compound	space group	case	experiment	method	remark	result
Hf7Se12S2	P-3	-	-	r²SCAN+rVV10	-	D_calc 7.29 g cm⁻³; energy above the convex hull of competing phases 58 meV atom⁻¹; E_coh per atom 5.60 eV atom⁻¹
tetragonal Ni13Pd4Zn2In5N4	P4/mmm	-	-	r²SCAN	-	shear modulus of elasticity 65 GPa; E-modulus 174 GPa
rhombohedral Sc3Mg2Zr2Nb4Al9	R3m	-	-	r²SCAN	-	magnetization M 0.1 μB/atom
tetragonal BaMgIn	P4/nmm	-	-	r²SCAN	-	mean formation energy of a set of vacancies 1.21 eV
orthorhombic CuTi36N24	Pmmm	NM calculation	-	r²SCAN	-	computed energy gap 0.0 eV
monoclinic CuNiPtTe3(001)	C2/m	NM calculation	-	r²SCAN+rVV10	-	work function 4.7 eV
rhombohedral In3Nb2O4	R-3m	-	-	r²SCAN+rVV10	-	magnetization M 0.0 μB/atom
rhombohedral CsTiReN4	R-3m	-	-	r²SCAN+rVV10	-	bulk modulus B 50 GPa
tetragonal KScZrO4	P-42_1m	-	-	r²SCAN	-	volume 14 Å³/atom
rhombohedral Ba3As2S6	R3c	-	-	r²SCAN, without spin-orbit coupling, averaged at 300 K, over all directions	-	⟨mh*⟩ 2.24 m_0
cubic TlBa2SbO6	Fm-3m	-	-	r²SCAN	-	ΔEf -2.1 eV atom⁻¹
monoclinic AcVO4	P2_1/c	-	-	r²SCAN	-	ΔEf -3.3 eV atom⁻¹
Be2B2O5	C2/c	-	-	r²SCAN	-	shear modulus of elasticity 37 GPa; E-modulus 94 GPa
tetragonal Ca3O(CO4)	I4/mcm	(213) face	-	r²SCAN	may be polar	surface energy σ 1.1 J/m^2
tetragonal Ag2BeO4	P4/nmm	-	-	r²SCAN+rVV10	-	bulk modulus B 123 GPa
Ba23In16SnP32	P2	no spin	-	HSEsol	-	D_calc 4.84 g cm⁻³
tetragonal NbZn2Ga	P4/mmm	-	-	revTPSS	-	D_calc 8.29 g cm⁻³; total density of states (TDOS) at EF 0.21 per eV per atom
KNaBaO2	P21/m	-	-	HSE06	-	computed energy gap 4.1 eV
NiAg2Sn3	P63/mmc	(10-10) surface, no spin	-	r²SCAN+rVV10	-	surface energy σ 1.1 J/m^2
CsLiAl4Sb2Te4	I-4m2	-	-	optB86b-vdW	-	D_calc 4.34 g cm⁻³; energy above the convex hull of competing phases 26 meV atom⁻¹
cubic CoAsTe	P2_13	-	-	r²SCAN	-	ΔEf -0.2 eV atom⁻¹
tetragonal Zr8In	I4/mmm	-	-	r²SCAN	-	shear modulus of elasticity 41 GPa; E-modulus 107 GPa
orthorhombic K2AgNbS4	Fddd	-	volume 27.62 Å³/atom (diffraction)	r²SCAN+rVV10	-	volume 27 Å³/atom
rhombohedral Ti3VO6	R-3	-	-	r²SCAN	-	D_calc 4.68 g cm⁻³; energy above the convex hull of competing phases 0 meV atom⁻¹; E_coh per atom 6.65 eV atom⁻¹; total density of states (TDOS) at EF 0.20 per eV per atom
triclinic Cs7Zn12InSe16	P1	-	-	r²SCAN+rVV10	-	shear modulus of elasticity 15 GPa; E-modulus 39 GPa
hexagonal TbCoP(10-12)	P6_3/mmc	NM calculation	-	r²SCAN	-	surface energy σ 1.4 J/m^2
Mn5Si2	P41212	-	-	r²SCAN	-	bulk modulus B 93 GPa
Ac2MgHfTe6	P21/c	-	-	r²SCAN+rVV10	-	bulk modulus B 53 GPa
wurtzite BeTe	P63mc	-	-	G₀W₀@r²SCAN (with r²SCAN's spin-orbit coupling added)	-	computed smallest direct gap from G0W0 with spin-orbit coupling 3.75 eV; computed minimum direct gap minus fundamental gap from G0W0 with spin-orbit coupling 0.61 eV
triclinic La16PtIr15O48	P-1	-	-	r²SCAN	the magnetic order is undecided	magnetization M 0.0 μB/atom
monoclinic TiSi5O12	C2	-	-	r²SCAN	-	D_calc 2.63 g cm⁻³; energy above the convex hull of competing phases 32 meV atom⁻¹; E_coh per atom 6.49 eV atom⁻¹
tetragonal W5Si3	I4/mcm	-	density 14.4 g/cm³ (298 K)	r²SCAN	-	D_calc 14.58 g cm⁻³; energy above the convex hull of competing phases 20 meV atom⁻¹; E_coh per atom 6.89 eV atom⁻¹; total density of states (TDOS) at EF 0.46 per eV per atom